DFT results

Formula	Symmetry	System	lab value	Method	Remark	Result
Pd2BaPAs	P4mm	-	-	GGA-PBE	-	atomic volume 22 A^3/atom
CsRbSnBr6	F-43m	-	-	optB88-vdW	-	atomic volume 35 A^3/atom
AuTe2I	Pmma	-	volume = 30.24 Å³/atom (diffraction)	r²SCAN	-	atomic volume 32 A^3/atom
Co2SrNaF7	Imma	-	-	r²SCAN	-	net magnetic moment μ 0.0 μ_B/atom
ordered Ga0.75Al0.25Te0.125Se0.875	P3m1	-1% isotropic strain within the (10-10) plane	-	PBE+D3(BJ)	-	harmonic average of the effective mass of holes over crystal directions 0.272 m_e; strain energy 1.299 meV/atom; half-trace of the in-plane stress tensor (compression negative) -0.724 GPa
SnPt2ZrS8	P2	-	-	DFT-LDA	doubtful: it includes the strain energy of another functional's geometry	E_f -0.8 eV/atom
MnCu4	R-3m	under 4.5 GPa pressure	-	DFT-LDA	-	net magnetic moment μ 0.4 μ_B/atom
TlMgLa2	Fm-3m	-	-	SCAN	-	atomic volume 31 A^3/atom